Calculated properties

PET-OMat-S (machine-learned potential) gives Zr3TaNb8 (R3m) a volume of 20.0 Å³/atom.
As measured, USb2 (P4/nmm) has an ordered moment of 1.88 μB (for U). HSE predicts that USb2 (Pnma, no. 62) has a density of states within about 0.4 eV of the Fermi level of 0.327 states/eV per atom, a spin polarisation near the Fermi level of 53.66 % and a largest spin moment on one atom of 2.032 μB.
PBE0-1/3 gives SrMnGa3 (Pm-3m, no. 221) a volume of 22.5 Å³/atom.
optB88-vdW gives CoNi5 (C2/m) (+1% biaxial strain in the (001) plane) a magnetic moment of 0.79 μB/atom.
rSCAN gives CsKGe2As2 (P3m1) a volume of 29.2 Å³/atom.
GGA-PBEsol gives ZrPd8 (I4/mmm, no. 139) (under 4 GPa) a volume of 14.7 Å³/atom.
mBEEF gives HfCo6Sn (P4/mmm, no. 123) (remark: doubtful) a formation energy of -0.14 eV/atom.
HSE predicts that Fe2Co3Ge (C2/m) (remark: doubtful) has a volume of 12.2 Å³/atom.